Simulation summary

Sc2In (space group P63/mmc) by DFT-PBEsol => density 5.087 g/cm^3, nearest-neighbor distance averaged over all atoms 2.954 Å, cell parameter a 4.990 Å, cell parameter along the c axis 6.198 Å, average In-site bond length (11 nearest neighbors) 3.133 Å [experiment: a = 5.05, c = 6.3 Å (powder)]
NbP (space group P-6m2) by DFT-PBEsol => density 6.606 g/cm^3, nearest-neighbor distance averaged over all atoms 2.523 Å, cell parameter a 3.291 Å, cell parameter along the c axis 3.320 Å, average P-site bond length (6 nearest neighbors) 2.523 Å [experiment: NbP (tetragonal, I41md): density 6.5 g/cm³ (298 K)]
WC-type ZrS by DFT-PBEsol => density 5.917 g/cm^3, nearest-neighbor distance averaged over all atoms 2.612 Å, cell parameter a 3.414 Å, cell parameter along the c axis 3.428 Å, average Zr-site bond length (6 nearest neighbors) 2.612 Å [experiment: a = 3.446, c = 3.445 Å (powder)]
CaB6 (space group Pm-3m) by DFT-PBEsol => density 2.474 g/cm^3, nearest-neighbor distance averaged over all atoms 1.860 Å, cell parameter a 4.130 Å, average Ca-site bond length (24 nearest neighbors) 3.036 Å [experiment: density 2.49 g/cm³ (298 K), a = 4.154 Å (D2_1)]
In2GaN3 (space group P-3m1) by DFT-PBEsol => density 8.205 g/cm^3, nearest-neighbor distance averaged over all atoms 2.234 Å, cell parameter a 3.189 Å, cell parameter along the c axis 7.843 Å, average Ga-site bond length (6 nearest neighbors) 2.176 Å
Ga2InN3 (space group I-4m2) by DFT-PBEsol => density 6.477 g/cm^3, nearest-neighbor distance averaged over all atoms 1.991 Å, cell parameter a 3.284 Å, cell parameter along the c axis 14.08 Å, average In-site bond length (4 nearest neighbors) 2.134 Å
antifluorite Na2Te, -3% axial strain in the [001] direction by DFT-PBEsol => density 3.061 g/cm^3, nearest-neighbor distance averaged over all atoms 3.128 Å, shortest Te–neighbor distance in the first coordination shell 3.128 Å, longest center-to-vertex distance in the Te coordination polyhedron 3.128 Å, mean transverse strain ε_trans 0.849 % [experiment: unstrained Na2Te (Fm-3m): density 2.9 g/cm³]
Ti2CO (space group R-3m) by DFT-PBEsol => density 5.256 g/cm^3, nearest-neighbor distance averaged over all atoms 2.110 Å, cell parameter a 3.004 Å, cell parameter along the c axis 15.01 Å, average O-site bond length (6 nearest neighbors) 2.201 Å
Ti2CGa MAX phase (space group P63/mmc) by DFT-PBEsol => density 5.521 g/cm^3, nearest-neighbor distance averaged over all atoms 2.271 Å, cell parameter a 3.045 Å, cell parameter along the c axis 13.29 Å, average Ga-site bond length (12 nearest neighbors) 2.927 Å [experiment: a = 3.063, c = 13.312 Å (single crystal, X-ray diffraction)]
Hf2CP (space group R-3m) by DFT-PBEsol => density 11.26 g/cm^3, nearest-neighbor distance averaged over all atoms 2.393 Å, cell parameter a 3.406 Å, cell parameter along the c axis 17.61 Å, average P-site bond length (6 nearest neighbors) 2.595 Å
TiVRu2 (space group Fm-3m) by DFT-r2SCAN => density 8.994 g/cm^3, nearest-neighbor distance averaged over all atoms 2.623 Å, cell parameter a 6.057 Å, mean interatomic distance between vanadium and its 8 nearest neighbouring atoms 2.623 Å, mean interatomic distance between titanium and its 8 nearest neighbouring atoms 2.623 Å
Zn4S3O (space group P-43m) by DFT-PBEsol => density 4.520 g/cm^3, nearest-neighbor distance averaged over all atoms 2.140 Å, cell parameter a 5.159 Å, mean interatomic distance between sulfur and its 4 nearest neighbouring atoms 2.305 Å, mean interatomic distance between oxygen and its 4 nearest neighbouring atoms 2.041 Å
Cu3Ga2 (space group R-3m) by DFT-PBEsol => density 8.542 g/cm^3, nearest-neighbor distance averaged over all atoms 2.454 Å, cell parameter a 4.190 Å, cell parameter along the c axis 12.66 Å, average Cu-site bond length (14 nearest neighbors) 2.720 Å
rock-salt TlCl (space group Fm-3m) by DFT-PBEsol => density 6.287 g/cm^3, nearest-neighbor distance averaged over all atoms 3.164 Å, cell parameter a 6.328 Å, average Tl-site bond length (6 nearest neighbors) 3.164 Å [experiment: density 6.37 g/cm³ (NaCl structure); TlCl (Fm-3m): a = 6.3 Å (film)]
Ti3AlB (space group Pm-3m) by DFT-PBEsol => density 3.977 g/cm^3, nearest-neighbor distance averaged over all atoms 2.291 Å, cell parameter a 4.231 Å, average B-site bond length (6 nearest neighbors) 2.115 Å
ZrNbC2 (space group Pmmn), 2/2 superlattice by DFT-PBEsol => density 7.322 g/cm^3, nearest-neighbor distance averaged over all atoms 2.247 Å, cell parameter a 3.212 Å, lattice constant b 4.561 Å, cell parameter along the c axis 6.445 Å, mean interatomic distance between zirconium and its 6 nearest neighbouring atoms 2.302 Å